Simulation summary

Calculations on BaP3 (C2/m) with r2SCAN yield an a-axis lattice constant of 11.76 angstrom, a lattice parameter b of 7.704 angstrom and a unit-cell edge length c of 4.785 angstrom.
With HSE06, we obtain for a sheet of AlAsSiS an a-axis lattice constant of 3.639 angstrom and a height difference Δz between the highest and lowest atoms of 4.519 angstrom.
Calculations on LiTiFePt (F-43m) with PBEsol yield an a-axis lattice constant of 5.880 angstrom.
With r2SCAN, we obtain for a substitutional Zn impurity at the Al site (ZnAl) (site 2 of 2) in defect chalcopyrite cadmium aluminum sulfide (substituted fraction x = 1/10) an a-axis lattice constant of 5.609 angstrom, a unit-cell edge length c of 10.15 angstrom, a ⟨dNN⟩ (dopant site, 4-fold coordination) of 2.324 angstrom and a relative change in volume per atom of 0.379 %.
With r2SCAN, we obtain for BiCu3Se4 (Pmn21) an a-axis lattice constant of 8.031 angstrom, a lattice parameter b of 6.900 angstrom, a unit-cell edge length c of 6.738 angstrom, a ρ of 6.364 g/cm^3, a mean nearest-neighbour (NN) spacing of 2.430 angstrom and a minimum nearest-neighbour distance of 2.369 angstrom.
With r2SCAN, we obtain for Ag4Mg2Ba (I4/mmm) an a-axis lattice constant of 7.351 angstrom and a unit-cell edge length c of 5.802 angstrom.
Calculations on In8Ag (I4/mmm) with r2SCAN yield an a-axis lattice constant of 9.919 angstrom, a unit-cell edge length c of 4.556 angstrom, a ρ of 7.606 g/cm^3, a mean nearest-neighbour (NN) spacing of 3.200 angstrom and a minimum nearest-neighbour distance of 3.169 angstrom.
Calculations on ordered In0.125Ga0.375Al0.5N (P3m1) with r2SCAN yield an a-axis lattice constant of 3.183 angstrom and a unit-cell edge length c of 20.78 angstrom.
With r2SCAN, we obtain for P substituting for S (site 2 of 6) in Cd2HgS3 (Cm) (1 in 18) an a-axis lattice constant of 15.42 angstrom, a lattice parameter b of 4.160 angstrom, a unit-cell edge length c of 9.929 angstrom, a ⟨dNN⟩ (dopant site, 4-fold coordination) of 2.483 angstrom and a relative change in volume per atom of -0.055 %.
Calculations on Se substituting for Mo (site 2 of 2) in beta′-MoO3 (P21/c) (1 in 8) with r2SCAN yield an a-axis lattice constant of 7.065 angstrom, a lattice parameter b of 7.638 angstrom, a unit-cell edge length c of 10.39 angstrom, a ⟨dNN⟩ (dopant site, 4-fold coordination) of 1.674 angstrom and a relative change in volume per atom of -0.773 %.
Calculations on a substitutional La impurity at the Y site (LaY) in Pd5YCaSi2 (P4/mmm) (substituted fraction x = 1/4) with r2SCAN yield an a-axis lattice constant of 4.195 angstrom, a unit-cell edge length c of 8.834 angstrom, a ⟨dNN⟩ (dopant site, 16-fold coordination) of 3.198 angstrom and a relative change in volume per atom of 1.115 %.
Calculations on Se substituting for Br in a sheet of Sc2O2ClBr (1 in 4) with HSE06 yield an a-axis lattice constant of 3.521 angstrom, a lattice parameter b of 3.939 angstrom, a height difference Δz between the highest and lowest atoms of 5.753 angstrom, a ⟨dNN⟩ (dopant site, 2-fold coordination) of 2.724 angstrom and a relative variation of the area per atom of 0.038 %.
With r2SCAN, we obtain for Pb substituting for In in Pd6InSb (P-6m2) (1 in 6) an a-axis lattice constant of 5.684 angstrom, a unit-cell edge length c of 4.613 angstrom, a ⟨dNN⟩ (dopant site, 12-fold coordination) of 2.864 angstrom and a relative change in volume per atom of 0.515 %.
Calculations on Ca substituting for In in wolframite-type InVO4 (P2/c) (1 in 4) with r2SCAN yield an a-axis lattice constant of 4.775 angstrom, a lattice parameter b of 5.597 angstrom, a unit-cell edge length c of 5.061 angstrom, a ⟨dNN⟩ (dopant site, 6-fold coordination) of 2.358 angstrom and a relative change in volume per atom of 2.066 %.
With PBEsol, we obtain for Ni4Fe5Mn (P4/mmm) an a-axis lattice constant of 2.434 angstrom and a unit-cell edge length c of 18.15 angstrom.
Calculations on a substitutional Si impurity at the In site (SiIn) (site 1 of 7) in In7N3P3As (Cm) (dopant: Si, 7.14%) with r2SCAN yield an a-axis lattice constant of 12.80 angstrom, a lattice parameter b of 3.908 angstrom, a unit-cell edge length c of 11.66 angstrom, a ⟨dNN⟩ at the dopant site of 1.752 angstrom and a relative change in volume per atom of -1.840 %.
Calculations on a substitutional La impurity at the Sr site (LaSr) in Al6Au3Sr2 (P31m) (substituted fraction x = 1/6) with r2SCAN yield an a-axis lattice constant of 7.972 angstrom, a unit-cell edge length c of 4.258 angstrom, a ⟨dNN⟩ (dopant site, 15-fold coordination) of 3.391 angstrom and a relative change in volume per atom of -0.197 %.
Calculations on thallium aluminum molybdate (TlAlMo2O8) (P-3m1) with r2SCAN yield an a-axis lattice constant of 5.566 angstrom, a unit-cell edge length c of 7.362 angstrom, a ρ of 4.634 g/cm^3, a mean nearest-neighbour (NN) spacing of 1.869 angstrom and a minimum nearest-neighbour distance of 1.724 angstrom.
Calculations on ordered YSc1.5In0.5N3 (Pm) with r2SCAN yield an a-axis lattice constant of 4.686 angstrom, a lattice parameter b of 4.688 angstrom and a unit-cell edge length c of 7.347 angstrom.
Calculations on NbTa4Hf2C7 (I4mm) with r2SCAN yield an a-axis lattice constant of 3.191 angstrom and a unit-cell edge length c of 31.55 angstrom.
With r2SCAN, we obtain for Y2Al3Si2 (C2/m) an a-axis lattice constant of 10.17 angstrom, a lattice parameter b of 4.044 angstrom and a unit-cell edge length c of 6.605 angstrom. In the lab, it shows a = 10.22, b = 4.035, c = 6.617 Å (X-ray diffraction, on the paper's own axes).
With r2SCAN, we obtain for a substitutional Pb impurity at the Si site (PbSi) in Mn5Si3-type Zr5Si3 (P63/mcm) (dopant: Pb, 16.7%) an a-axis lattice constant of 8.085 angstrom, a unit-cell edge length c of 5.632 angstrom, a ⟨dNN⟩ (dopant site, 11-fold coordination) of 3.030 angstrom and a relative change in volume per atom of 3.753 %.
With PBEsol, we obtain for HgZnTe2 (I-42d) an a-axis lattice constant of 6.297 angstrom, a unit-cell edge length c of 12.51 angstrom, a ρ of 6.976 g/cm^3, a mean nearest-neighbour (NN) spacing of 2.678 angstrom and a mean interatomic distance between mercury and its 4 nearest neighbouring atoms of 2.815 angstrom.
Calculations on Al substituting for Nb in NbO (Pm-3m) (1 in 12) with r2SCAN yield an a-axis lattice constant of 4.199 angstrom, a ⟨dNN⟩ (dopant site, 4-fold coordination) of 2.053 angstrom and a relative change in volume per atom of -1.313 %.
Calculations on a substitutional P impurity at the Si site (PSi) (site 5 of 6) in SnGe3Si3 (Cm) (substituted fraction x = 1/18) with r2SCAN yield an a-axis lattice constant of 7.003 angstrom, a lattice parameter b of 4.038 angstrom, a unit-cell edge length c of 23.07 angstrom, a ⟨dNN⟩ (dopant site, 4-fold coordination) of 2.454 angstrom and a relative change in volume per atom of 0.251 %.
With HSE06, we obtain for CrMg3N4 (Pmn21) an a-axis lattice constant of 6.536 angstrom, a lattice parameter b of 5.662 angstrom and a unit-cell edge length c of 5.144 angstrom.
Calculations on RhInF6 (C2/m) with r2SCAN+D3(BJ) yield an a-axis lattice constant of 5.148 angstrom, a lattice parameter b of 8.193 angstrom and a unit-cell edge length c of 5.115 angstrom.
Calculations on Zr substituting for Hf in Ba2HfSe4 (P21/m) (1 in 4) with r2SCAN yield an a-axis lattice constant of 7.474 angstrom, a lattice parameter b of 7.300 angstrom, a unit-cell edge length c of 9.192 angstrom, a ⟨dNN⟩ (dopant site, 4-fold coordination) of 2.513 angstrom and a relative change in volume per atom of 0.192 %.
With HSE06, we obtain for a substitutional Cd impurity at the Zn site (CdZn) (site 4 of 4) in Zn2HgSeTe2 (Pm) (dopant: Cd, 25%) an a-axis lattice constant of 7.627 angstrom, a lattice parameter b of 4.389 angstrom, a unit-cell edge length c of 10.73 angstrom, a ⟨dNN⟩ (dopant site, 4-fold coordination) of 2.786 angstrom and a relative change in volume per atom of 3.264 %.
With r2SCAN, we obtain for Mg substituting for Zn in Ca3Zn2As4 (C2/m) (1 in 8) an a-axis lattice constant of 15.45 angstrom, a lattice parameter b of 4.185 angstrom, a unit-cell edge length c of 6.771 angstrom, a ⟨dNN⟩ (dopant site, 4-fold coordination) of 2.615 angstrom and a relative change in volume per atom of 0.890 %.
With r2SCAN, we obtain for a substitutional Cu impurity at the Ru site (CuRu) (next to 1 Hf and 7 Sc) in Ru3HfSc2 (P-3m1) (substituted fraction x = 1/18) an a-axis lattice constant of 4.535 angstrom, a unit-cell edge length c of 11.09 angstrom, a ⟨dNN⟩ (dopant site, 8-fold coordination) of 2.808 angstrom and a relative change in volume per atom of 0.158 %.
With PBEsol, we obtain for a substitutional Pd impurity at the Co site (PdCo) (site 4 of 7) in Co6Ir (P-6m2) (dopant: Pd, 8.33%) an a-axis lattice constant of 2.561 angstrom, a unit-cell edge length c of 28.25 angstrom, a ⟨dNN⟩ (dopant site, 12-fold coordination) of 2.643 angstrom and a relative change in volume per atom of 2.843 %.